DFT results

Compound	Symmetry	Case	Functional	Remark	Result	expt.
orthorhombic K$_2$S	Pnma	-	DFT-PBEsol	-	lowest optical phonon at the zone centre (negative if imaginary) 42.88 cm⁻¹; mean electronic relative permittivity 3.510; long-wavelength refractive index (mean over directions) 1.874	-
rhombohedral Ti$_2$TaN$_3$	R32	-	MS-B86bl	-	formation energy -1.19 eV per atom	-
triclinic Zn$_4$Cd$_2$Se$_4$STe	P1	-	DFT-r2SCAN	-	mean electronic relative permittivity 6.429; long-wavelength refractive index (mean over directions) 2.536	-
SrMgSe2	R3m	on the lattice of CaMgSe2	HSE12s	-	calculated band gap 2.96 eV	-
rhombohedral LiSbTe$_2$	R-3m	-	DFT-PBEsol	doubtful	mean electronic relative permittivity 20.34; mean lattice thermal conductivity at 300 K 1.325 W/(m K); lattice thermal conductivity across the c axis at 300 K 1.525 W/(m K); lattice thermal conductivity along the c axis at 300 K 0.925 W/(m K); mean lattice thermal conductivity at 300 K with a single isotope of each element 1.335 W/(m K); long-wavelength refractive index (mean over directions) 4.510	-
orthorhombic NiReB$_2$	Amm2	-	DFT-r2SCAN	-	density of states within about 0.2 eV of the Fermi level 0.289 states/eV per atom; mean Fermi velocity 4.082 10⁵ m/s	-
rhombohedral Ni$_3$S$_2$	-	-	HSE03	-	calculated band gap 0.00 eV	band gap 0 eV (a metal, no gap)
trigonal Zn$_5$MgO$_6$	P-3m1	-	DFT-r2SCAN	-	volume 9.6 Å³ per atom	-
trigonal InScYN$_3$	P3m1	-2.25% biaxial strain in the (10-10) plane	SG4	-	energy relative to the unstrained cell 16.45 meV/atom; mean in-plane stress, positive in tension -9.430 GPa	-
Co7In	Fm-3m	-	PET-OMat-S (machine-learned potential)	-	formation energy 0.19 eV per atom	-
rhombohedral La$_2$MgSiO$_6$	R-3	-	SOGGA11	-	calculated smallest direct gap 4.128 eV	-
orthorhombic AlGa$_2$NP$_2$	Imm2	at 8 GPa	rSCAN	-	calculated band gap 0.88 eV	-
triclinic ZnBeI$_3$Br	P1	-	rVV10	without LO-TO splitting	highest zone-center phonon frequency 434 cm⁻¹	-
CuSiSO2	Pmc21	at 4 GPa	r2SCAN+rVV10	doubtful: the k-mesh, or the interpolation on it, may be too coarse	net magnetic moment 0.08 μB per atom	-
tetragonal ordered Au$_4$Sn$_{0.5}$Si$_{0.5}$	P-42m	-	r2SCAN+D3(BJ)	-	formation energy 0.06 eV per atom	-
trigonal AlIn$_5$As$_6$	P3m1	-	DFT-r2SCAN	-	lowest optical phonon at the zone centre (negative if imaginary) 29.63 cm⁻¹; mean lattice thermal conductivity at 300 K 18.26 W/(m K); lattice thermal conductivity across the c axis at 300 K 20.36 W/(m K); mean lattice thermal conductivity at 300 K with a single isotope of each element 18.29 W/(m K)	-